At the LAK level, B2 LiHg shows a near-Fermi-level density of states (DOS, window half-width ≈ 0.2 eV) of 0.340 states/eV per atom and an average vF of 11.15 10⁵ m/s. At the r2SCAN level, TaWC in P3m1 shows an enthalpy of formation of -0.40 eV atom⁻¹. In the lab, unstrained ZnGeN2 (Pna21) shows a volume of 11.40 Å³/atom (diffraction). At the PBE+U level, ZnGeN2 in R-3m (+1% biaxial strain in the (0001) plane) shows an average volume per atom of 9.8 Å³ per atom. According to PBE+D4, SrGa₄ in Fmmm has a calculated band gap of 0.00 eV.